At the HSE06@PBE level, ordered ZnS0.5Se0.5 in P3m1 (under biaxial strain of -1% in the (0001) plane) shows a computed smallest direct gap of 2.567 eV.

According to GGA-PBEsol, BiScO3 in P4mm (at 5 GPa) has a computed smallest direct gap of 2.303 eV.

At the GW (G₀W₀@PBE) level, Ca3P2 in P-3m1 (uniaxial [11-20] strain of +1%) shows a computed smallest direct gap of 2.338 eV.

At the HSE06@PBE level, AgH2KO2 in Pma2 shows a computed smallest direct gap of 2.909 eV.

At the r2SCAN+D3(BJ) level, GeSSe3Sn in Pm (under biaxial strain of +0.8% in the (001) plane) (remark: doubtful: the gap is so narrow that the bands may be crossed or inverted) shows a computed smallest direct gap of 0.487 eV.

According to r²SCAN, Na3O4V in I-42m (keeping the Ag3VO4 lattice) has a computed smallest direct gap of 4.510 eV.

At the HSE06@PBE level, Mg4GeSnO8 in P3m1 shows a computed smallest direct gap of 4.395 eV.

According to r²SCAN, SrIn2As2 in P63/mmc (-3.6% uniaxial strain along [11-20], other dimensions held) has a computed smallest direct gap of 0.312 eV.

At the GLLB-SC level, LiH in Fm-3m (-1% biaxial strain in the (001) plane) shows a computed smallest direct gap of 6.157 eV.

In the lab, CSi (3C, F-43m) at ambient pressure shows a smallest direct gap of 6.0 eV (298 K). At the GLLB-SC level, 2H-CSi in P6_3mc (at 10 GPa) shows a computed smallest direct gap of 5.552 eV.

According to GGA-PBEsol, NbO6Pb2Sb in Amm2 (+2.4% equibiaxial strain in (001), other strain components zero) has a computed smallest direct gap of 1.924 eV.

At the GW (G₀W₀@PBE) level, macedonite (O3PbTi) shows a computed smallest direct gap of 3.998 eV.

According to HSE06@PBE, Ag2BaSe2 in I4/mmm (+2% equibiaxial strain in (001), other strain components zero) has a computed smallest direct gap of 1.185 eV.

According to r2SCAN+D3(BJ), ordered GaSe0.5S0.5 in R3m has a computed smallest direct gap of 1.746 eV.

According to SCAN, Ga2AlSbAs2 in Cm has a computed smallest direct gap of 0.745 eV.

According to HSE06@PBE, In3AlO6 in R3 (+0.8% biaxial strain in the (0001) plane) has a computed smallest direct gap of 3.554 eV.

According to HSE06@PBE, AlGa2LuSe6 in R3 (remark: doubtful: the step to a band edge, which was taken from another method's bands, may not hold here) has a computed smallest direct gap of 0.889 eV.

At the PBE+D3(BJ) level, MoS3SeW in P3m1 (uniaxial [1-100] strain of +1.5%) shows a computed smallest direct gap of 1.353 eV.

In the lab, MgGeN2 (Pna21) shows a band gap of 4.28 eV (film, optical transmittance). According to mBJ, MgGeN2 in P3m1 has a computed smallest direct gap of 1.206 eV.

At the GGA-PBE level, Ba2O6TiZr in P4/mmm (uniaxial [110] strain of +2%) shows a computed smallest direct gap of 1.902 eV.

At the HSE06@PBE level, CaF4Zn in P4/mmm shows a computed smallest direct gap of 6.540 eV.

According to GGA-PBEsol, GaN7Sc4Y2 in I4mm (remark: doubtful: the gap is so narrow that the bands may be crossed or inverted) has a computed smallest direct gap of 0.130 eV.

Experimentally, C (Fd-3m) has a smallest direct gap of 7.3 eV (diamond, 298 K). At the HSE06@PBE level, C in Fd-3m shows a computed smallest direct gap of 6.907 eV.

Experimentally, AlP (zincblende, F-43m) has a smallest direct gap of 3.62 eV (300 K, excitonic gap, photoluminescence). At the HSE03 level, 2H-AlP shows a computed smallest direct gap of 2.964 eV.